{"compound": "Ti4CN", "space_group": "#74", "method": "r²SCAN", "shear modulus [GPa]": 58, "Young's modulus [GPa]": 154}
{"compound": "Nb4GaC2", "space_group": "#194", "method": "r²SCAN", "energy of formation [eV/atom]": -0.6}
{"compound": "(111)-oriented WRh6Sn surface", "space_group": "#123", "method": "r²SCAN", "surface energy [J/m2]": 2.4}
{"compound": "Sr(N3)2", "space_group": "#70", "method": "a calculation of effective masses (r²SCAN on HSE06's structure, without spin-orbit coupling)", "distance from the electrons' edge to the other spin's [eV]": 0.00, "electrons' distance to the next band at their edge [eV]": 0.65, "holes' least distance to the next band, among the states near their edge [eV]": 0.00, "hole mass in the lightest direction [mₑ]": 2.46, "hole mass in the heaviest direction [mₑ]": 43.61, "distance from the holes' edge to the other spin's [eV]": 0.00}
{"compound": "SrMg2Sb2", "space_group": "#164", "system": "temperature: 300, mass of: Mg, mass: 65.4", "method": "Boltzmann equation in the hybrid HSE06, with Mg's mass set to 65.4", "mean lattice thermal conductivity at 300 K by the Boltzmann equation in HSE06, with one element's mass changed [W/(m K)]": 3.92, "lattice thermal conductivity in its best direction at 300 K by the Boltzmann equation in HSE06, with one element's mass changed [W/(m K)]": 4.14, "lattice thermal conductivity in its worst direction at 300 K by the Boltzmann equation in HSE06, with one element's mass changed [W/(m K)]": 3.48, "ratio of the best direction's lattice thermal conductivity to the worst's at 300 K by the Boltzmann equation in HSE06, with one element's mass changed": 1.19, "mean lattice thermal conductivity with one isotope of each element at 300 K by the Boltzmann equation in HSE06, with one element's mass changed [W/(m K)]": 3.98, "mean width of the phonons, as a share of their frequency, at 300 K by the Boltzmann equation in HSE06, with one element's mass changed [%]": 1.05}
{"compound": "ordered In0.75Al0.25P", "space_group": "#121", "system": "temperature: 900, bands: hse06, carriers: holes, doping: 19", "method": "r²SCAN's bands fitted to HSE06's (with spin-orbit coupling)", "band gap of the bands used, in HSE06 with spin-orbit coupling [eV]": 2.02}
{"compound": "(210)-oriented ordered Cd0.8Zn0.2Te surface", "space_group": "#82", "method": "r²SCAN", "ionization energy [eV]": 5.5}
{"compound": "Ca2Si5N8", "space_group": "#9", "method": "r²SCAN+rVV10", "volume [Å³/atom]": 12}
{"compound": "BaSn2Bi", "space_group": "#8", "method": "r²SCAN", "net moment [μB/atom]": 0.0}
{"compound": "K2SrAu4", "space_group": "#166", "method": "optB88-vdW", "energy of formation [eV/atom]": -0.6}
{"compound": "PbIn2Te4", "space_group": "#66", "method": "HSE06", "calculated least direct gap [eV]": 1.50}
{"compound": "Hf6Sn2O", "space_group": "#128", "method": "r²SCAN", "calculated band gap [eV]": 0.0}
{"compound": "δ′-SrSiO3", "method": "HSE06", "calculated band gap [eV]": 6.5}
{"compound": "Ba2NdSbO6", "space_group": "#148", "method": "r²SCAN+rVV10", "volume [Å³/atom]": 16, "lab value": "Ba2NdSbO6 (Fm-3m): volume = 15.59 Å³/atom (diffraction)"}
{"compound": "AlTa2Se6", "space_group": "#12", "method": "r²SCAN+rVV10", "energy of formation [eV/atom]": -0.9}
{"compound": "BaSb2O6", "space_group": "#162", "system": "gap: HSE06, wavelength: 589, thickness: 500", "method": "r²SCAN with independent particles and HSE06's gap", "spread of the onset of absorption between polarisations [eV]": 0.06, "absorption coefficient at 589 nm [per μm]": 0.00, "limiting solar efficiency of a film 500 nm thick [%]": 0.0, "electronic permittivity by independent particles": 3.16, "Abbe number": 46.3}
{"compound": "NbMn2", "space_group": "P63/mmc", "system": "(21-30) surface", "method": "r²SCAN", "work function [eV]": 4.0}
{"compound": "LiNb2O5", "space_group": "#1", "method": "HSE06", "energy of formation [eV/atom]": -2.6}
{"compound": "Mg2CdWO6", "space_group": "#146", "system": "wavelength: 589", "method": "HSE06", "refractive index at 589 nm on HSE06's bands": 2.06, "birefringence at 589 nm on HSE06's bands": 0.050}
{"compound": "In4Se3S", "space_group": "R3m", "method": "r²SCAN+rVV10", "bulk modulus [GPa]": 29}
{"compound": "Ag2HgSiSe3S", "space_group": "#8", "method": "HSE06", "calculated band gap [eV]": 1.0}
{"compound": "skutterudite Sn3Ir2S3", "system": "temperature: 300, mass of: S, mass: 79.0", "method": "Boltzmann equation in r²SCAN, with S's mass set to 79", "share of the lattice thermal conductivity that is tunnelling between modes at 300 K by the Boltzmann equation in r2SCAN, with one element's mass changed [%]": 2.69, "share of the heat-carrying phonons' scattering that is by four-phonon collisions at 300 K by the Boltzmann equation in r2SCAN, with one element's mass changed [%]": 2.1, "free path beyond which half of the heat is carried at 300 K by the Boltzmann equation in r2SCAN, with one element's mass changed [nm]": 127.1, "lattice thermal conductivity along a at 300 K by the Boltzmann equation in r2SCAN, with one element's mass changed [W/(m K)]": 6.66, "lattice thermal conductivity along b at 300 K by the Boltzmann equation in r2SCAN, with one element's mass changed [W/(m K)]": 6.66, "lattice thermal conductivity along c at 300 K by the Boltzmann equation in r2SCAN, with one element's mass changed [W/(m K)]": 7.51}
{"compound": "NaAlGe", "space_group": "#129", "method": "r²SCAN", "volume [Å³/atom]": 21, "lab value": "volume = 21.46 Å³/atom (diffraction)"}
{"compound": "Al2TeO6", "space_group": "P42/mnm", "method": "Boltzmann equation in r²SCAN", "share of the lattice thermal conductivity that is tunnelling between modes at 300 K by the Boltzmann equation in r2SCAN [%]": 1.24, "ratio of the best direction's lattice thermal conductivity to the worst's at 300 K by the Boltzmann equation in r2SCAN": 1.15, "lattice thermal conductivity in its worst direction at 300 K by the Boltzmann equation in r2SCAN [W/(m K)]": 31.07, "mean width of the phonons, as a share of their frequency, at 300 K by the Boltzmann equation in r2SCAN [%]": 0.61, "mean lattice thermal conductivity in r2SCAN at 300 K [W/(m K)]": 32.59}